{"compound": "NiCN₂", "space_group": "R3̄m", "system": "-3% (0001) biaxial strain", "method": "LDA", "calculated band gap Eg [eV]": 0.0}
{"compound": "Ti4C2AsSe", "space_group": "P-6m2", "method": "BEEF-vdW", "formation enthalpy [eV/atom]": -1.0}
{"compound": "NaIn3", "space_group": "I4/mmm", "method": "WC", "formation enthalpy [eV/atom]": -0.1}
{"compound": "Cs₂ZrBr₅I", "space_group": "I4mm", "system": "-0.8% (100) biaxial strain", "method": "DD-RSH-CAM", "calculated band gap Eg [eV]": 4.6}
{"compound": "YNi2GeAs", "space_group": "Fmm2", "method": "PET-OMat-S (machine-learned potential)", "atomic volume [Å^3/atom]": 16}
{"compound": "Sn₄AsI₂Br₃", "space_group": "C2/m", "method": "r²SCAN", "average electron effective mass [m₀]": 0.18}
{"compound": "Sc₂InAlN₄", "space_group": "R3̄m", "method": "r²SCAN", "formation enthalpy [eV/atom]": -1.4}
{"compound": "alpha-AgGaO2", "space_group": "R-3m", "system": "-3% uniaxial strain along [1-100]", "method": "BLYP+D3(BJ)", "atomic volume [Å^3/atom]": 12, "measured": "unstrained AgGaO2 (Pna21): volume = 13.59 Å³/atom (293 K, diffraction)"}
{"compound": "TiRhAl₆", "space_group": "P4/mmm", "method": "PBEsol", "atomic volume [Å^3/atom]": 15}
{"compound": "Al3P2As", "space_group": "I-4m2", "system": "+1.5% biaxial strain in the (001) plane, other dimensions held", "method": "SCAN", "calculated direct gap Eg,dir [eV]": 2.217}
{"compound": "LaPt₂Al₂", "space_group": "P4/mmm", "system": "keeping the LaPt₂Zn₂ lattice", "method": "r²SCAN", "mean NN distance [angstrom]": 2.685, "Al-site bond length averaged over the 4 nearest neighbours [angstrom]": 2.545}
{"compound": "Nb6Mo4CoRu", "space_group": "I4/mmm", "method": "PBEsol", "density of states within about 0.4 eV of the Fermi energy [states/eV per atom]": 0.774, "spin polarization near the Fermi level [%]": 2.09, "isotropic shear modulus μ (Hill approximation) [GPa]": 69.90, "Hill-averaged Young's modulus [GPa]": 190.2, "maximum phonon frequency at Γ (simulation cell) [cm⁻¹]": 253.8, "maximum spin magnetic moment on a single atom [μB]": 0.735}